BaSiTeO6 in No. 149
functional: HSE06
calculated minimum direct band gap: 5.55 eV

GaBe2HgCuTe5 in No. 4
functional: HSE06
calculated minimum direct band gap: 1.66 eV
calculated band gap including spin-orbit coupling: 1.40 eV

Hf3Cu4O8 in No. 166
functional: HSE06
calculated minimum direct band gap: 3.23 eV
calculated band gap including spin-orbit coupling: 3.21 eV

Gd2O3 in R-3m
functional: HSE06
calculated minimum direct band gap: 5.00 eV
lab value: Gd2O3 (C2/m): optical gap = 5.1 eV (roughly, at an unstated temperature, by electron energy-loss spectroscopy, on a thinned polycrystal)

Ga3ScO6 in No. 8
functional: HSE06
calculated minimum direct band gap: 4.57 eV
calculated band gap including spin-orbit coupling: 4.56 eV

AlAsO4 in C2221
functional: HSE06
calculated minimum direct band gap: 6.23 eV

Sr5Si2N6 in No. 12
functional: HSE06
calculated minimum direct band gap: 2.78 eV
calculated band gap including spin-orbit coupling: 2.60 eV

RbCu(SH)2 in C2
functional: HSE06
calculated minimum direct band gap: 4.14 eV

InZn4Na3F12 in No. 204
functional: HSE06
calculated minimum direct band gap: 5.07 eV
calculated band gap including spin-orbit coupling: 4.86 eV

Al5Cu3As2Se6 in No. 199
functional: HSE06
calculated minimum direct band gap: 2.38 eV

SnRaO3 in No. 221
functional: HSE06
calculated minimum direct band gap: 2.20 eV
calculated band gap including spin-orbit coupling: 1.98 eV

Ca4As2O in No. 122
functional: HSE06
calculated minimum direct band gap: 1.53 eV
calculated band gap including spin-orbit coupling: 1.52 eV

Ca2LaMg2Si2O12As in No. 142
functional: HSE06
calculated minimum direct band gap: 5.04 eV

Bi12RhTa2ReO28 in P1
functional: HSE06
calculated minimum direct band gap: 1.92 eV
calculated band gap including spin-orbit coupling: 1.83 eV
crystal density: 9.07 g/cm3
energy above the lowest-energy combination of other phases: 43 meV atom⁻¹

copper(I) phosphate in No. 218
functional: r²SCAN+U
calculated minimum direct band gap: 0.86 eV

In2P3N7 in No. 36
functional: HSE06
calculated minimum direct band gap: 1.32 eV
calculated band gap including spin-orbit coupling: 1.28 eV